DFT results

hexagonal ScAuSi (P-6m2), (0001) biaxial strain, ε = -0.5% by DFT-r2SCAN -> lattice constant a 4.202 Å, unit-cell edge length c 6.907 Å, ρ_calc 8.491 g cm⁻³, ⟨d_NN⟩ 2.601 Å, shortest Si nearest-neighbour distance 2.489 Å, maximum first-shell Si–neighbour separation r_max 3.171 Å [measured: unstrained ScAuSi (P-6m2): a = 4.212, c = 6.803 Å (diffraction)]
orthorhombic ordered Ta0.5Nb0.5N (Imm2), (100) biaxial strain, ε = -1% by DFT-PBEsol -> lattice constant a 2.948 Å, b-axis lattice constant 5.673 Å, unit-cell edge length c 5.023 Å, ρ_calc 11.93 g cm⁻³, ⟨d_NN⟩ 2.198 Å, shortest N nearest-neighbour distance 2.197 Å
orthorhombic CoCu3 (Cmmm), (001) biaxial strain, ε = +3% by DFT-PBEsol -> lattice constant a 5.193 Å, b-axis lattice constant 7.400 Å, unit-cell edge length c 2.404 Å, ρ_calc 8.974 g cm⁻³, ⟨d_NN⟩ 2.404 Å, shortest Cu nearest-neighbour distance 2.404 Å
CuSe (P4/nmm), +1.6% uniaxial strain along [110] by PBE+D3(BJ) -> lattice constant a 3.729 Å, unit-cell edge length c 5.212 Å, ρ_calc 6.532 g cm⁻³, ⟨d_NN⟩ 2.426 Å, shortest Cu nearest-neighbour distance 2.426 Å, maximum first-shell Cu–neighbour separation r_max 2.665 Å [measured: unstrained CuSe (klockmannite, P63/mmc): density 6.122 g/cm³ (298 K, X-ray density)]
hexagonal ZrTaN2 (P-6m2) by DFT-PBE -> lattice constant a 3.063 Å, unit-cell edge length c 5.584 Å, ρ_calc 10.98 g cm⁻³, ⟨d_NN⟩ 2.232 Å, shortest Zr nearest-neighbour distance 2.297 Å, maximum first-shell Zr–neighbour separation r_max 2.297 Å
tetragonal NaLi2CuO2 (I4mm) by DFT-PBEsol -> lattice constant a 3.616 Å, unit-cell edge length c 10.62 Å, ρ_calc 3.166 g cm⁻³, ⟨d_NN⟩ 1.930 Å, shortest Cu nearest-neighbour distance 1.787 Å, maximum first-shell Cu–neighbour separation r_max 1.816 Å
orthorhombic In2Te3 (Imm2), under uniaxial strain of +2% in the [001] direction by DFT-PBE -> lattice constant a 4.449 Å, b-axis lattice constant 13.35 Å, unit-cell edge length c 6.514 Å, ρ_calc 5.257 g cm⁻³, ⟨d_NN⟩ 2.809 Å, shortest Te nearest-neighbour distance 2.767 Å [measured: unstrained In2Te3 (F-43m): density 5.78 g/cm³ (300 K)]
HfSn3Se8 (Cmmm), at 0.5 GPa by DFT-PBEsol -> lattice constant a 10.32 Å, b-axis lattice constant 11.20 Å, unit-cell edge length c 5.189 Å, ρ_calc 6.457 g cm⁻³, ⟨d_NN⟩ 2.781 Å, shortest Se nearest-neighbour distance 2.611 Å